rhombohedral Pd3Cu3Sn2 [R3m] (in the unit cell of Co3Cu3Sn2) was studied in GGA-PBEsol, where its mean nearest-neighbour distance equals 2.511 Å and its average distance from the Pd site to its 14 nearest neighbors equals 2.747 Å.
Within HSE, GeSi7 [Cmm2] is found to have a calculated energy band gap of 0.76 eV.
cubic perovskite SRO (under 7.5 GPa) was studied in GGA-PBE, where its a-axis lattice constant equals 3.908 Å, its density ρ equals 6.583 g/cc, its mean nearest-neighbour distance equals 2.116 Å, its min. Sr–1NN distance equals 2.764 Å, its first-shell Sr bond distance (max.) equals 2.764 Å and its volume change equals -4.075 %. In experiments on SrRuO3 (orthorhombic, Pnma) at ambient pressure, the density is 6.484 g/cm³.
Mg3Sb2 [P-3m1] was studied in GGA-PBE, where its arithmetic mean of the Voigt and Reuss shear moduli equals 16.54 GPa, its Young's modulus (Voigt–Reuss–Hill average) equals 43.87 GPa, its C11 equals 72.53 GPa, its C12 equals 36.63 GPa, its C13 equals 21.19 GPa and its C33 equals 76.78 GPa. Experiment gives Mg3Sb2 (P-3m1) a shear modulus of 15.7 GPa (resonant ultrasound spectroscopy) and a Young's modulus of 41 GPa (approximate value).
Within MACE-MPA-0 (machine-learned potential), rhombohedral Sc2In2GaN5 [R3m] is found to have a C44 of 83.64 GPa, a ν (Hill average) of 0.271, an isotropic aggregate VP of 6.800 km/s, an aggregate shear-wave velocity VS of 3.810 km/s and an elastic-constant Debye temperature TD of 555.2 K.
orthorhombic CaMg3H8 [Immm] was studied in PBE+D3(BJ), where its directionally averaged hole effective mass (harmonic mean) equals 0.816 m_0.
Cr2AlB2 MAB phase was studied in GGA-PBEsol, where its heat of formation equals -0.51 eV atom⁻¹.
Within GGA-PBE, BaTiO3 [Amm2] (at 6 GPa) (remark: without LO-TO splitting) is found to have a highest phonon wavenumber at q = 0 (without LO–TO splitting) of 519 cm⁻¹. Measurements on BaTiO3 (Amm2) at ambient pressure find a highest zone-centre phonon of 532 cm⁻¹ (Raman scattering).